Within r2SCAN+rVV10, Ba$_4$Fe$_3$Se$_{10}$(011) surface (space group P2$_1$/c, #14) (outermost layer Se, subsurface Ba and Se) is found to have an outer atoms move out from slab middle (Se) of -0.11 Å. Pb$_2$Ti$_4$O$_9$F$_2$(110) surface (space group C2/m, #12) (outermost layer Pb, subsurface O, from the bulk band edges) was studied in r2SCAN, where its electron affinity equals 3.8 eV. Within r2SCAN with HSE06 band edges, erbium on the copper site in enargite-type Cu3PS4 (2a site at (0, 0.15, 0)) is found to have a zero phonon line (hole capture at charge +1) of 1.20 eV, a relaxation energy (hole capture at charge +1) of 0.31 eV, a mean phonon energy (hole capture at charge +1) of 33 meV, a lower bound on the Huang Rhys factor (hole capture at charge +1) of 9.5, a classical barrier to nonradiative capture (hole capture at charge +1) of 0.62 eV and an emission peak if radiative (hole capture at charge +1) of 0.88 eV. Within r2SCAN with HSE06 band edges, the dysprosium vacancy ($\mathrm{V_{Dy}}$) in monoclinic Dy$_2$O$_3$ (Wyckoff 4i, x = 0.19, y = 0, z = 0.14, growth conditions giving the defect its lowest formation energy) is found to have a formation energy with Fermi level in mid gap of 1.23 eV. The chlorine-vacancy pair ($\mathrm{Cl_{Te}}$–$\mathrm{V_{Te}}$) in sphalerite ZnTe was studied in r2SCAN (remark: the host may rearrange around Cl_Te–v_Te(+1)), where its metastable transition level above valence band (+2/+1) equals -0.18 eV. Zr$_2$Cr$_3$Mn(110) surface (space group C2/m, #12) (outermost layer a half layer of Cr, subsurface Zr) was studied in r2SCAN, where its moment within spheres of topmost atoms (Cr) equals 3.55 μB and its moment within spheres of topmost atoms (Mn) equals 3.30 μB. The germanium-phosphorus pair ($\mathrm{Ge_{Si}}$–$\mathrm{P_{Si}}$) in quartz (SiO$_2$) (space group P3$_2$21, #154) was studied in HSE06, where its binding energy (positive if they attract) (Ge_Si(0) + P_Si(+1) → Ge_Si–P_Si(+1)) equals 0.08 eV. InBF$_4$ (space group Pnma, #62) was studied in r2SCAN, where its volume equals 15 Å³/atom. In the lab, it shows a volume of 16.09 Å³/atom (diffraction). Sodium-site terbium ($\mathrm{Tb_{Na}}$) in KNaS (space group Pnma, #62) was studied in r2SCAN with HSE06 band edges (remark: further charges may be stable; 4f levels left out), where its transition level above valence band (+2/+1) equals 2.66 eV and its transition level below conduction band (+2/+1) equals 0.96 eV. Within HSE06, the (100) surface of YCrO3 (space group Pnma) (ending in 2 O over Y, from the bulk band edges) is found to have an electron affinity of 2.0 eV. The (103) surface of tetragonal BaNi2As2 (space group I4/mmm) (ending in Ni over As) was studied in r2SCAN, where its work function equals 3.6 eV. The zinc vacancy ($\mathrm{V_{Zn}}$) in ZnSe$_2$O$_5$ (space group Pbcn, #60) (in equilibrium with the host's decomposition products) was studied in r2SCAN with HSE06 band edges, where its formation energy with Fermi level at valence band top (charge +2) equals 2.33 eV, its formation energy with Fermi level at valence band top (charge 0) equals 3.73 eV and its formation energy with Fermi level at valence band top (charge -2) equals 5.14 eV.